Calculated properties

Q: What does HSE06 hybrid DFT give for CsRb(SH)(SeH) (Pm)?
A: The calculated least direct gap is 3.85 eV and the calculated band gap with spin-orbit coupling is 3.77 eV.

Q: What does r2SCAN meta-GGA give for Ag2HgGeSe2S2 (Pc, #7)?
A: The energy of formation is -0.28 eV/atom.

Task: estimate the HSEsol result for K2Ba2(O2)3 (C2/m).
Answer: calculated least direct gap 4.24 eV, calculated band gap with spin-orbit coupling 4.18 eV, density 4.44 g/cm³ and energy above competing phases 21 meV/atom

Q: What does r2SCAN+rVV10 give for the Rb2Co3Ga13(001) surface (Pmma, #51) (NM calculation)?
A: The surface energy is 0.44 J/m2.

Q: What does r2SCAN+rVV10 give for the (100) surface of Ag2CdSnSe2S2 (C2)?
A: The ionization energy is 5.44 eV.

Task: estimate the r2SCAN meta-GGA result for HfSn4O10 (Pmma, #51).
Answer: volume 12.2 Å³/atom

Task: estimate the HSE06 hybrid DFT result for silver chromium diselenide (R3m, #160).
Answer: calculated band gap 0.92 eV
Measurements on it find a band gap of 0.5 eV (ordered layered phase, single crystal, optical conductivity from reflectivity).

Task: estimate the r2SCAN meta-GGA result for TaW2MoTcO15 (P21).
Answer: energy of formation -2.18 eV/atom

Q: What does r2SCAN meta-GGA give for Ti8Ta3C11 (I4/mmm, #139)?
A: The bulk modulus is 283 GPa.

Q: What does derived from HSE06, and from the study of self-trapping (r2SCAN, with the carrier's self-interaction removed), with any spin-orbit correction give for NaSnOF3 (P21/c, #14)?
A: The calculated band gap, with any spin-orbit shift, less the depth of the self-trapped hole's level is 1.73 eV.

Task: estimate the HSE06 hybrid DFT result for gadolinium orthovanadate (Ia-3d, #230).
Answer: calculated least direct gap 4.08 eV

Q: What does r2SCAN meta-GGA give for NaCaP (F-43m, #216)?
A: The density is 2.02 g/cm³, the energy above competing phases is -46 meV/atom and the cohesive energy is 3.18 eV/atom.

Task: estimate the HSE06 hybrid DFT result for Zn3BeTe4 (P3m1, #156).
Answer: calculated band gap 2.58 eV

Q: What does HSE06 hybrid DFT give for LiSc2Ti2N5 (P-1, #2)?
A: The calculated least direct gap is 2.43 eV, the density is 4.28 g/cm³ and the energy above competing phases is 24 meV/atom.

Q: What does r2SCANh give for PtTa7Nb7WO40 (Cm)?
A: The energy of formation is -2.73 eV/atom.

Task: estimate the r2SCAN meta-GGA result for Cd4S7 (R3, #146).
Answer: volume 22.6 Å³/atom

Q: What does RPBE give for the Cs7BaPd12S16(001) surface (Cm, #8) (slab: large) (remark: relaxed again to a c axis 10% longer than its try's)?
A: The adsorption energy of OOH by RPBE is 4.50 eV.

Task: estimate the r2SCAN meta-GGA result for TiSn4Ge3O12 (R-3).
Answer: volume 15.6 Å³/atom

Q: What does HSE06 hybrid DFT give for Ba2CdZnTe4 (I-42m, #121)?
A: The calculated band gap is 1.76 eV.

Task: estimate the r2SCAN meta-GGA result for neutral V_{N} in InAlN2 (Pna21, #33).
Answer: change of the net moment by a vacancy 0.00 μB

Q: What does r2SCAN meta-GGA give for the (001) surface of Ba3Sr4Ge13 (P21/m)?
A: The surface energy is 0.28 J/m2.

Task: estimate the r2SCAN meta-GGA result for the Ta2Ru2SnTe(100) surface (I-42d, #122) (remark: may be polar).
Answer: surface energy 2.17 J/m2

Task: estimate the r2SCAN+rVV10 result for CsSc16Hf6Te36 (P2/m, #10).
Answer: shear modulus 13 GPa and Young's modulus 33 GPa

Task: estimate the r2SCAN meta-GGA result for the LaRh2Si2(105) surface (I4/mmm, #139).
Answer: work function 3.34 eV

Q: What does HSE06 hybrid DFT give for B3AsP2 (Cmc21, #36)?
A: The calculated band gap is 1.81 eV.

Q: What does r2SCAN meta-GGA give for LiZn6Mo16TcO56 (P1, #1)?
A: The Young's modulus is 31 GPa.

Task: estimate the r2SCAN meta-GGA result for the (31-1) surface of Sc5O7 (C2/m).
Answer: surface energy 1.30 J/m2

Task: estimate the GGA-PBEsol result for CoRh4Pd2 (R-3m, #166).
Answer: bulk modulus 254 GPa

Q: What does r2SCAN meta-GGA give for BeAl7Ta16O48 (Amm2)?
A: The energy of formation is -3.05 eV/atom.

Q: What does r2SCAN meta-GGA give for La4Mn3O12 (C2/m)?
A: The net moment is 0.00 μB/atom.

Q: What does r2SCAN meta-GGA give for the Sc2Pd6B(11-20) surface (R-3m, #166)?
A: The surface energy is 1.71 J/m2.

Task: estimate the r2SCAN meta-GGA result for the GaHfO3(10-11) surface (P-31m, #162).
Answer: ionization energy 6.40 eV